Simulation summary

formula; space group; system; functional; result; observed
β-tin monotelluride; -; -; DFT-r2SCAN; volume per atom 32.3 Å3/atom; volume = 31.45 Å³/atom (diffraction)
high quartz (silicon dioxide); -; +0.5% uniaxial strain along [11-20]; Tersoff (force field); "E(ε) − E(0) 0.096 meV atom⁻¹; σ (uniaxial, tension positive) 0.429 GPa"; -
GaAlNP; Pm; +4.5% shear strain between [010] and [100]; r2SCAN+D3(BJ); calculated energy band gap 0.00 eV; -
ordered Sn₀.₂₅Si₀.₇₅O₂; C2/m; -2% biaxial strain in the (010) plane; DFT-PBEsol; volume per atom 8.6 Å3/atom; -
W₂MoN₃ (tungsten molybdenum nitride); P6̄m2; -3% uniaxial strain along [1-100]; DFT (LDA); "DOS near E_F (about ±0.2 eV) 0.519 states/eV per atom; E(ε) − E(0) 17.24 meV atom⁻¹; σ (uniaxial, tension positive) -18.73 GPa"; -
Zn₂HfSnO₆ (zinc hafnium tin oxide); R3; +1% biaxial strain in the (0001) plane; optB88-vdW; calculated energy band gap 2.70 eV; -
InBNAs; R3m; -; DFT-PBEsol; bulk elastic modulus 121 GPa; -
AlBNAs; Pmm2; -; DFT-PBE; calculated energy band gap 0.00 eV; -